We ran r2SCAN on hexagonal Co5Ge [No. 189] and found that its average volume per atom is 11.1 Å³ per atom. We ran r2SCAN on 5H-barium iridate [No. 12] and found that its average volume per atom is 13.8 Å³ per atom. Measurements on BaIrO3 (Pm-3m) find a volume of 13.79 Å³/atom (diffraction). When Y11N13 [P4/mmm] is calculated with r2SCAN, the average volume per atom is 15.3 Å³ per atom. When trigonal Ti3Hf6C2N6 [No. 162] is calculated with r2SCAN, the average volume per atom is 11.8 Å³ per atom. We ran r²SCAN+rVV10 on monoclinic TaGaCs2Se4S [No. 5] and found that its average volume per atom is 31.3 Å³ per atom. When monoclinic Ir2Rh5Ta4Hf2Sb7 [No. 5] is calculated with r2SCAN, the average volume per atom is 20.7 Å³ per atom. When rhombohedral mercury is calculated with r²SCAN+rVV10, the average volume per atom is 24.9 Å³ per atom. In experiments on Hg (R-3m), the volume is 23.35 Å³/atom (diffraction). We ran r2SCAN on tetragonal SnNiZr10Sb4 [No. 97] and found that its average volume per atom is 21.6 Å³ per atom. When hexagonal Pt3Np [No. 194] is calculated with PBEsol, the average volume per atom is 17.2 Å³ per atom. We ran r2SCAN on CaPr5C2Br9 [Cm] and found that its average volume per atom is 32.9 Å³ per atom. We ran r²SCAN+rVV10 on rhombohedral NaGe30MoTe8Se24 [No. 160] and found that its average volume per atom is 24.3 Å³ per atom. When Ta5CN4 [P63/mmc] is calculated with r2SCAN, the average volume per atom is 10.8 Å³ per atom. When In2AlAs3 [Cmc21] is calculated with r²SCAN+rVV10, the average volume per atom is 26.1 Å³ per atom. When rhombohedral FeCu5S4 [No. 160] is calculated with r2SCAN, the average volume per atom is 16.0 Å³ per atom. When hexagonal Tc3N [No. 182] is calculated with r2SCAN, the average volume per atom is 12.2 Å³ per atom. We ran HSE06 on orthorhombic TiInYO5 [No. 62] and found that its average volume per atom is 12.8 Å³ per atom.